DFT results

We ran MACE-MPA-0 (machine-learned potential) on HfPb₂Se₄ [No. 139] (remark: without LO-TO splitting) and found that its highest-frequency Γ mode without LO–TO splitting is 209 cm-1. We ran PBEsol on PbCs₂F₆ [No. 164] (at 3 GPa) (remark: without LO-TO splitting) and found that its highest-frequency Γ mode without LO–TO splitting is 500 cm-1. When Mo₂AlTlO₈ [No. 164] is calculated with PBEsol (remark: without LO-TO splitting), the highest-frequency Γ mode without LO–TO splitting is 995 cm-1. We ran PBEsol on In4B2As3Sb3 [P3m1] (remark: without LO-TO splitting) and found that its highest-frequency Γ mode without LO–TO splitting is 606 cm-1. In the lab, CO2 (alpha-CO2 (cubic), Pa-3) shows a highest zone-centre phonon of 2344 cm⁻¹ (film, 65 K, infrared transmission spectroscopy). When CO2 [Pnma] (at 2 GPa) is calculated with rVV10 (remark: without LO-TO splitting), the highest-frequency Γ mode without LO–TO splitting is 2330 cm-1. We ran PET-OMat-S (machine-learned potential) on RbZn4P2As [P4/mmm] (remark: without LO-TO splitting) and found that its highest-frequency Γ mode without LO–TO splitting is 301 cm-1. When velikite (SnHgCu₂S₄) (ε_biax = +0.75% in the (001) plane) is calculated with PBEsol (remark: without LO-TO splitting), the highest-frequency Γ mode without LO–TO splitting is 335 cm-1. When Pb₅SSe₄ [No. 160] is calculated with r2SCAN (remark: without LO-TO splitting), the highest-frequency Γ mode without LO–TO splitting is 246 cm-1. As measured, unstrained GaP (F-43m) has a highest zone-centre phonon of 364.8 cm⁻¹ (far-infrared ellipsometry). We ran PBEsol on wurtzite GaP [P63mc] (+1.5% biaxial strain in the (11-20) plane) (remark: without LO-TO splitting) and found that its highest-frequency Γ mode without LO–TO splitting is 352 cm-1. We ran r2SCAN on Sn₆Si₃Ge [No. 160] (-1% uniaxial strain parallel to [112̄0]) (remark: without LO-TO splitting) and found that its highest-frequency Γ mode without LO–TO splitting is 364 cm-1. We ran HSE06+D3(BJ) on WSCl₄ [No. 2] (at 1 GPa) (remark: without LO-TO splitting) and found that its highest-frequency Γ mode without LO–TO splitting is 595 cm-1. When SrLa2Au [P4mm] is calculated with PET-OMat-S (machine-learned potential) (remark: without LO-TO splitting), the highest-frequency Γ mode without LO–TO splitting is 107 cm-1. We ran r2SCAN on PdCs₂H₄ [No. 136] (remark: without LO-TO splitting) and found that its highest-frequency Γ mode without LO–TO splitting is 1867 cm-1. We ran rVV10 on CdSn2I6 [C2/m] (-0.5% uniaxial strain along [100]) (remark: without LO-TO splitting) and found that its highest-frequency Γ mode without LO–TO splitting is 131 cm-1. We ran rVV10 on PS [No. 15] (at 1 GPa) (remark: without LO-TO splitting) and found that its highest-frequency Γ mode without LO–TO splitting is 438 cm-1. We ran LDA on AuMgF₄ [No. 14] (remark: without LO-TO splitting) and found that its highest-frequency Γ mode without LO–TO splitting is 502 cm-1. We ran GFN1-xTB (tight binding) on Al₂PAs [No. 160] (remark: without LO-TO splitting) and found that its highest-frequency Γ mode without LO–TO splitting is 393 cm-1. When InTlS [No. 63] (in the unit cell of KInS) is calculated with PBEsol (remark: without LO-TO splitting), the highest-frequency Γ mode without LO–TO splitting is 221 cm-1. Measurements on unstrained VBiO4 (I41/amd) find a highest zone-centre phonon of 858 cm⁻¹ (Raman). When tetragonal zircon VBiO₄ [No. 141] (+1.6% uniaxial strain parallel to [100]) is calculated with MACE-MPA-0 (machine-learned potential) (remark: without LO-TO splitting), the highest-frequency Γ mode without LO–TO splitting is 856 cm-1. When CaGeO₃ perovskite [No. 62] (-0.5% uniaxial strain parallel to [001]) is calculated with r2SCAN (remark: without LO-TO splitting), the highest-frequency Γ mode without LO–TO splitting is 796 cm-1. When Ca₄Sr₂Ba₂Si₃Ge [No. 107] is calculated with r2SCAN (remark: without LO-TO splitting), the highest-frequency Γ mode without LO–TO splitting is 244 cm-1. We ran PBEsol on InLaO₃ [No. 194] (-3% uniaxial strain parallel to [112̄0]) (remark: without LO-TO splitting) and found that its highest-frequency Γ mode without LO–TO splitting is 615 cm-1. We ran HSE06 on FrScS2 [P63/mmc] (on the lattice of FrScSe2) (remark: without LO-TO splitting) and found that its highest-frequency Γ mode without LO–TO splitting is 327 cm-1. When chalcopyrite SnCdAs₂ [No. 122] (+2% uniaxial strain parallel to [110]) is calculated with PET-OMAD-S+D3(BJ) (machine-learned potential) (remark: without LO-TO splitting), the highest-frequency Γ mode without LO–TO splitting is 231 cm-1.